Computed values

| Formula | Symmetry | System | Theory | Result | experimental value |
|---|---|---|---|---|---|
| CuO | P42/mnm | - | PET-OMat-S (machine-learned potential) | volume 12.2 Å³/atom | CuO (C2/c): volume 10.13 Å³/atom (diffraction) |
| Sn2NiCo2S2 | C2/m, no. 12 | -1% uniaxial strain along [001] | DFT-PBE | calculated band gap 0.00 eV | - |
| Sc2MnSe4 | Fd-3m | -4.5% uniaxial strain along [001], other dimensions held | DFT-r2SCAN | largest spin moment on one atom 4.290 μB | unstrained Sc2MnSe4 (Fd-3m): ordered moment 3.57 μB (for Mn, 1.25 K, neutron powder diffraction) |
| RbGeBrI2 | Cm | - | PBEsol0 | calculated band gap 1.91 eV | - |